First-principles data

At the HSE12s level, TiAs (P-6m2) (-3% biaxial strain in the (0001) plane) shows a mean density of states in a window of roughly ±0.2 eV centred on EF of 0.203 states/eV per atom, a spin polarization around the Fermi energy of 15.71 %, a maximum local spin moment of 0.698 μB, a strain energy per atom of 21.58 meV/atom and an average in-plane normal stress (+ tensile, − compressive) of -6.985 GPa.

At the revTPSS level, CaTiIr2Ge (I-4m2) shows a mean density of states in a window of roughly ±0.2 eV centred on EF of 0.652 states/eV per atom.

At the LDA (VWN) level, Li2Ga (Cmcm) shows a mean density of states in a window of roughly ±0.2 eV centred on EF of 0.237 states/eV per atom.

According to DFT (r2SCAN), Ta2ZrV2N5 (P3m1) has a mean density of states in a window of roughly ±0.2 eV centred on EF of 0.237 states/eV per atom.

At the revTPSS level, LuCo3B2 (P6/mmm) shows a mean density of states in a window of roughly ±0.2 eV centred on EF of 0.544 states/eV per atom.

According to DFT (PBEsol), SrPdRuGe2 (I-4m2) (fixed SrNiRuGe2 cell) has a mean density of states in a window of roughly ±0.2 eV centred on EF of 0.340 states/eV per atom, a ħω_p (directional average) of 3.872 eV, a Drude ħω_p (ab-plane component) of 3.451 eV, a free-carrier plasma energy in the c direction of 4.601 eV, a mean ρ0 × λ over crystal directions of 19.57 10⁻¹⁶ Ω m² and a bulk resistivity × MFP, basal plane of 23.08 10⁻¹⁶ Ω m².

At the DFT-LDA level, ordered Ti0.75Zr0.25 (P-6m2) (fixed Sc3Zr cell) shows a mean density of states in a window of roughly ±0.2 eV centred on EF of 1.484 states/eV per atom and an average Fermi velocity of 1.952 10⁵ m/s.

At the MS2 level, B2 cobalt monoaluminide (+3% biaxial strain parallel to (111)) shows a mean density of states in a window of roughly ±0.2 eV centred on EF of 0.430 states/eV per atom, an average Fermi velocity of 2.522 10⁵ m/s, a strain energy per atom of 25.96 meV/atom and an average in-plane normal stress (+ tensile, − compressive) of 12.40 GPa.

According to DFT-LDA, MnCo2FeN (P4/mmm) has a mean density of states in a window of roughly ±0.2 eV centred on EF of 1.001 states/eV per atom, a spin polarization around the Fermi energy of -2.92 % and a maximum local spin moment of 2.841 μB.

According to DFT (PBEsol), Ca2PdRh (Fm-3m) has a mean density of states in a window of roughly ±0.2 eV centred on EF of 0.367 states/eV per atom, a shear modulus (VRH average) of 22.78 GPa, an E_Hill of 61.82 GPa, a single-crystal elastic constant C11 of 87.56 GPa, a single-crystal elastic constant C12 of 63.97 GPa and a single-crystal elastic constant C44 of 35.34 GPa.

According to DFT (PBEsol), LuNi2B2C (lutetium nickel borocarbide) (I4/mmm) (+1% uniaxial deformation along [001]) has a mean density of states in a window of roughly ±0.2 eV centred on EF of 0.510 states/eV per atom, a ħω_p (directional average) of 4.674 eV, a Drude ħω_p (ab-plane component) of 4.690 eV, a free-carrier plasma energy in the c direction of 4.641 eV, a mean ρ0 × λ over crystal directions of 9.777 10⁻¹⁶ Ω m² and a bulk resistivity × MFP, basal plane of 9.898 10⁻¹⁶ Ω m². Experiment gives unstrained LuNi2B2C (I4/mmm) a plasma energy of 4 eV (quoted from Bommeli et al. 1997) and a plasma energy of 3.3 eV (in the basal plane, infrared reflectance).

According to hybrid DFT (HSE06), Ti2W2N3 (I4/mmm) has a mean density of states in a window of roughly ±0.2 eV centred on EF of 0.269 states/eV per atom, a shear modulus (VRH average) of 209.8 GPa, an E_Hill of 523.3 GPa, a single-crystal elastic constant C11 of 716.7 GPa, a single-crystal elastic constant C12 of 121.5 GPa and a single-crystal elastic constant C13 of 161.3 GPa.

According to DFT (PBEsol), Cu7Sn (Fm-3m) has a mean density of states in a window of roughly ±0.2 eV centred on EF of 0.304 states/eV per atom.

According to LDA+SOC, SiGe4C (P3m1) (+0.75% uniaxial deformation along [1-100]) has a mean density of states in a window of roughly ±0.2 eV centred on EF of 0.087 states/eV per atom.

At the BEEF-vdW level, CdNbPt2 (P4/mmm) shows a mean density of states in a window of roughly ±0.2 eV centred on EF of 0.442 states/eV per atom and an average Fermi velocity of 5.843 10⁵ m/s.

At the hybrid DFT (HSE06) level, WPtAg (P4/nmm) (-2.4% biaxial strain parallel to (001)) shows a mean density of states in a window of roughly ±0.2 eV centred on EF of 0.393 states/eV per atom, a strain energy per atom of 21.52 meV/atom and an average in-plane normal stress (+ tensile, − compressive) of -8.731 GPa.

At the vdW-DF3-opt2 level, WPtNi2 (I-4m2) shows a mean density of states in a window of roughly ±0.2 eV centred on EF of 0.676 states/eV per atom and an average Fermi velocity of 3.111 10⁵ m/s.

At the AM05+SOC level, Rh4NiAu (P4/mmm) shows a mean density of states in a window of roughly ±0.2 eV centred on EF of 1.690 states/eV per atom.

According to DFT (r2SCAN), A15 V3Ir ([001]–[110] shear strain: +2.25%) has a mean density of states in a window of roughly ±0.2 eV centred on EF of 0.519 states/eV per atom, a strain energy per atom of 2.355 meV/atom and a tangential stress of 2.496 GPa.

At the hybrid DFT (HSE06) level, NiPt (R-3m) shows a mean density of states in a window of roughly ±0.2 eV centred on EF of 0.290 states/eV per atom, a spin polarization around the Fermi energy of 1.49 % and a maximum local spin moment of 1.177 μB. As measured, Ni0.5Pt0.5 (alloy, Fm-3m) has an ordered moment of 0.28 μB (for Ni, magnetic diffuse neutron scattering).

According to DFT (r2SCAN), Ta2NbMo3 (R-3m) has a mean density of states in a window of roughly ±0.2 eV centred on EF of 0.634 states/eV per atom, a ħω_p (directional average) of 4.479 eV, a Drude ħω_p (ab-plane component) of 4.606 eV, a free-carrier plasma energy in the c direction of 4.213 eV, a mean ρ0 × λ over crystal directions of 12.39 10⁻¹⁶ Ω m² and a bulk resistivity × MFP, basal plane of 12.07 10⁻¹⁶ Ω m².

According to DFT (r2SCAN), Ta2SiC (R-3m) has a mean density of states in a window of roughly ±0.2 eV centred on EF of 0.632 states/eV per atom, an average Fermi velocity of 5.332 10⁵ m/s, a ħω_p (directional average) of 6.522 eV, a Drude ħω_p (ab-plane component) of 6.764 eV, a free-carrier plasma energy in the c direction of 6.011 eV and a mean ρ0 × λ over crystal directions of 7.321 10⁻¹⁶ Ω m².

At the MS0 level, W3NbC2Si2 (P3m1) shows a mean density of states in a window of roughly ±0.2 eV centred on EF of 0.471 states/eV per atom.

According to hybrid DFT (HSE06), NiIr2 (P-3m1) (remark: doubtful: a missing or small moment may come from starting with too little spin, or none) has a mean density of states in a window of roughly ±0.2 eV centred on EF of 0.618 states/eV per atom and an average Fermi velocity of 8.894 10⁵ m/s.